[PBEsol] rock salt caesium fluoride, (001)-plane biaxial strain: -3%: average volume per atom = 25.3 Å³/atom; vs measured: unstrained CsF (Fm-3m): volume 27.11 Å³/atom (diffraction)
[PBEsol] hexagonal nickel monoselenide [P6_3/mmc, No. 194] (remark: without LO-TO splitting): ω_max(Γ) = 234 1/cm
[PBE] NaCl-type lanthanum monoselenide: electronic DOS in a window of about ±0.2 eV centered on the Fermi energy = 0.633 states/eV per atom, average electron speed at the Fermi level = 6.601 10⁵ m/s, polycrystalline shear modulus in the Voigt-Reuss-Hill approximation = 33.70 GPa, E_Hill = 87.60 GPa, C11 = 176.8 GPa, C12 = 20.97 GPa
[PET-OMAD-S (machine-learned potential)] MgZnSn [F-43m]: average volume per atom = 21.3 Å³/atom
[PBEsol] wurtzite zinc monoselenide [P6_3mc, No. 186]: electron effective mass m* = 0.10 m₀; vs measured: ZnSe (F-43m): electron mass 0.14 m_e (298 K)
[r2SCAN] TiNbC [P3m1, No. 156]: average volume per atom = 13.5 Å³/atom
[optB86b-vdW] Zn2STe [P-4m2]: m_h* (harmonic average over directions) = 0.235 m₀
[PBEsol] IrPtNiAl3 [P4mm]: softest optical mode frequency at q = 0 (negative if unstable) = 73.92 1/cm, e-ph resistivity at 300 K (I ∥ ab) = 13.71 μΩ cm, phonon-limited resistivity along the c axis at 300 K = 14.53 μΩ cm, EPC constant λ = 0.514, electronic MFP λ_e (T = 300 K) = 16.02 nm
[LDA] B2NP [P-4m2], -1% uniaxial strain along [001]: average volume per atom = 8.4 Å³/atom
[GLLB-SC] beta-trilithium antimonide, uniaxially strained by +0.8% along [110]: electron effective mass m* = 0.36 m₀
[PBEsol] C15 LaMg2: electrical resistivity at 300 K = 63.9 μΩ cm
[LDA] T2-MgAl2C2, uniaxially strained by -2% along [11-20]: theoretical lowest direct band-gap energy E_dir = 2.845 eV
[PBE] diamond cubic elemental silicon: incompressibility = 89 GPa; vs measured: bulk modulus 98.8 GPa (300 K)
[r2SCAN] yttrium hypocarbide [R-3m, No. 166], uniaxially strained by +1.5% along [0001] (remark: without LO-TO splitting): ω_max(Γ) = 400 1/cm
[PBEsol] Al3PSb2 [I-4m2], +2.25% shear strain between [001] and [100]: electron effective mass m* = 0.18 m₀
[PBEsol] zinc blende aluminium arsenide, (110)-plane biaxial strain: +1.5%: average volume per atom = 23.4 Å³/atom; vs measured: unstrained AlAs (F-43m): volume 22.67 Å³/atom (diffraction)
[PBE] Ti3NbN4 [Pm-3m]: electronic DOS in a window of about ±0.2 eV centered on the Fermi energy = 0.443 states/eV per atom
[optB88-vdW] Zr2HfC3 [I4/mmm, No. 139]: theoretical electronic band gap = 0.00 eV
[vdW-DF-cx] AgNi2Sn [Fm-3m, No. 225]: formation energy = -0.03 eV/atom
[PBEsol] YInN2 [P3m1]: electron effective mass m* = 0.12 m₀
[PET-OMAD-S (machine-learned potential)] WVSi4 [P4/mmm, No. 123]: C44 = 171.0 GPa, Poisson's ratio (Hill) = 0.189, polycrystalline P-wave velocity = 7.325 km/s, isotropic aggregate V_S = 4.537 km/s, Debye temperature Θ_D from the average sound velocity = 634.2 K
[r2SCAN] galena (lead sulphide) [Fm-3m, No. 225], (001)-plane biaxial strain: +2.4%: average volume per atom = 27.8 Å³/atom; vs measured: unstrained PbS (Fm-3m): volume 26.06 Å³/atom (250 K, diffraction)
[HSE06@PBE] 2H-stannic sulfide [P-3m1, No. 164], at 6 GPa: theoretical electronic band gap = 1.52 eV; vs measured: SnS2 (CdI2 type, P-3m1) at ambient pressure: band gap 2.22 eV (single crystal, 300 K, indirect, allowed transitions, optical absorption)
[HSE06@PBE] rock salt barium monoselenide [Fm-3m, No. 225], biaxially strained by +2% in the (001) plane, cell otherwise fixed: theoretical lowest direct band-gap energy E_dir = 3.007 eV; vs measured: unstrained BaSe (NaCl structure, Fm-3m): smallest direct gap 3.66 eV (2 K, at X)